First-principles data

magnesium germanium nitride [P3m1, No. 156], substitutional Fe on the Ge site, at a (0001) biaxial strain of +2% (ordered structure's axes), site fraction 1/9 by DFT (PBEsol) -> computed widest band gap in the vicinity of the Fermi level 0.231 eV, computed E_LUMO − E_HOMO 0.231 eV; vs expt.: MgGeN2 (Pna21): band gap = 4.28 eV (film, optical transmittance)
InAl2P2As [P3m1], Si substituting for As, 1 in 9 by DFT-LDA -> computed widest band gap in the vicinity of the Fermi level 1.161 eV, computed E_LUMO − E_HOMO 0.000 eV
HfSnO4 [Cmmm, No. 65], -0.8% (010) epitaxial strain, {110} in tetragonal indexing by HSE06@PBE -> computed widest band gap in the vicinity of the Fermi level 4.335 eV, computed E_LUMO − E_HOMO 4.335 eV
MgZnTe2 [P-4m2], Sb substituting for Te, 12.5% Sb by DFT (PBE) -> computed widest band gap in the vicinity of the Fermi level 1.087 eV, computed E_LUMO − E_HOMO 0.000 eV
ordered GaSe0.75S0.25, freestanding sheet by HSE06@PBE -> computed widest band gap in the vicinity of the Fermi level 2.900 eV, computed E_LUMO − E_HOMO 2.900 eV
boron nitride [I-4m2, No. 119], neutral B monovacancy, 32-atom supercell at -2% (001) epitaxial strain by DFT (PBE) -> computed widest band gap in the vicinity of the Fermi level 3.282 eV, computed E_LUMO − E_HOMO 0.138 eV; vs expt.: undoped BN (hexagonal, P63/mmc): band gap = 6.0 eV (direct)
WMoS2Se2 [P-6m2, No. 187] by PBE+D3(BJ) -> computed widest band gap in the vicinity of the Fermi level 0.820 eV, computed E_LUMO − E_HOMO 0.820 eV; vs expt.: WMoS2Se2 (alloy, P63/mmc): optical gap = 1.74 eV (nanostructure, UV-Vis absorbance)
Zn2HfSnO6 [R3, No. 146] by HSE06@PBE -> computed widest band gap in the vicinity of the Fermi level 4.265 eV, computed E_LUMO − E_HOMO 4.265 eV
MgSe2O5 [Pbcn], S substituting for Se, 1 in 8 by HSE06+D3(BJ) -> computed widest band gap in the vicinity of the Fermi level 4.180 eV, computed E_LUMO − E_HOMO 4.180 eV
CsSbS2 [P21/c], Cl substituting for S (6-fold site), 6.25% Cl by DFT (PBE) -> computed widest band gap in the vicinity of the Fermi level 0.752 eV, computed E_LUMO − E_HOMO 0.591 eV
SiGe3O8 [Immm], neutral Ge vacancy (site 1 of 2), 36-atom cell by DFT (PBE) (remark: doubtful: the moment doesn't fit the electron count, so bands are partly filled on this k-mesh) -> computed widest band gap in the vicinity of the Fermi level 1.739 eV, computed E_LUMO − E_HOMO 0.000 eV
schafarzikite-type NiSb2O4 by PBEsol0 (remark: not the ground state) -> computed widest band gap in the vicinity of the Fermi level 3.100 eV, computed E_LUMO − E_HOMO 3.100 eV, highest spin moment of any atom 1.699 Bohr magnetons
titanium orthosilicate [Pnc2, No. 30], substitutional Zr on the Ti site, 1/4 substitution by AM05+U -> computed widest band gap in the vicinity of the Fermi level 2.633 eV, computed E_LUMO − E_HOMO 2.633 eV
InGaS2 [P-6m2], neutral S interstitial, 32-atom cell by r2SCAN+rVV10 -> computed widest band gap in the vicinity of the Fermi level 1.216 eV, computed E_LUMO − E_HOMO 1.216 eV
rock-salt scandium mononitride by HSE06 hybrid DFT -> computed widest band gap in the vicinity of the Fermi level 0.915 eV, computed E_LUMO − E_HOMO 0.915 eV; vs expt.: band gap = 1.2 eV (rock salt, ARPES)
SnGa4Se7 [Pc] by HSE06@PBE -> computed widest band gap in the vicinity of the Fermi level 2.486 eV, computed E_LUMO − E_HOMO 2.486 eV; vs expt.: band gap = 2.55 eV (monoclinic, single crystal)